formula & symmetry & system & experiment & theory & remark & result \\
\hline
MgZnSe$_{2}$ & No. 166 & - & - & DFT-LDA & doubtful: the cell is unstable against strain in DFT & G$_{VRH}$ 34.41 GPa; E$_{Hill}$ 89.78 GPa; C$_{11}$ 125.6 GPa; C$_{12}$ 60.74 GPa; C$_{13}$ 43.67 GPa; C$_{33}$ 142.1 GPa \\
AgNiAsCl & No. 160 & - & - & PW91 & - & density of states within about 0.2 eV of the Fermi energy 0.663 states/eV per atom; avg. Fermi velocity v$_{F}$ 2.792 10⁵ m/s \\
PtAu & No. 221 & - & - & GGA-PBE & - & formation enthalpy 0.13 eV atom⁻¹ \\
LaYSc$_{2}$O$_{6}$ & No. 155 & - & - & GGA-PBE & - & atomic volume 13.2 Å³/atom \\
HgZnS2 & Cm & +0.8% biaxial strain in the (001) plane & - & GGA-PBEsol & - & computed direct band gap 0.409 eV \\
CdGe4Se2Te3 & I4mm & - & - & DFT-LDA & - & formation enthalpy -0.14 eV atom⁻¹ \\
AgIn$_{2}$ & No. 160 & - & - & revPBE & - & density of states within about 0.2 eV of the Fermi energy 0.425 states/eV per atom \\
WN & No. 216 & at 8 GPa & WN (phase not stated) at ambient pressure: density = 15940 kg/m³ & GGA-PBE & - & crystal density 13.35 g cm⁻³; mean distance to the closest neighbouring atom 1.999 angstrom; shortest W nearest-neighbor distance 1.999 angstrom \\
cubic BaTiO3 & Pm-3m & +0.75% shear strain between [110] and [001] & - & rigid-ion Morse (force field) & - & strain energy E$_{s}$ 0.294 meV per atom; shear stress 0.979 GPa \\
Ca$_{2}$PI & No. 166 & uniaxial strain ε = +1.2% along [11$\bar{2}$0] & - & HSE06@PBE & - & computed bandgap energy 2.60 eV \\
ReO3-type WO$_{3}$ & - & +1.5% biaxial (001) strain at constant perpendicular cell length & - & PET-OMat-S (machine-learned potential) & without LO-TO splitting & highest-frequency Γ mode without LO–TO splitting 618 cm-1 \\
SnSe & - & sheet, on the lattice of GeSe & - & GGA-PBEsol & - & VBM depth below vacuum 4.09 eV \\
WSeTe & - & ultrathin sheet & - & r2SCAN meta-GGA & without LO-TO splitting & highest-frequency Γ mode without LO–TO splitting 282 cm-1 \\
Zr$_{2}$N$_{2}$S & No. 194 & - & - & GGA-PBEsol & - & electron effective mass 0.42 mₑ \\
HfPbGeSiO8 & P2 & - & - & GGA-PBE & doubtful & directional harmonic mean hole mass ⟨1/m$_{h}$*⟩⁻¹ 1.248 mₑ \\
rock-salt ScN & - & uniaxial strain ε = -1.2% along [110] & unstrained ScN (Fm-3m): volume = 11.39 Å³/atom (diffraction) & GGA-PBEsol & - & atomic volume 11.0 Å³/atom \\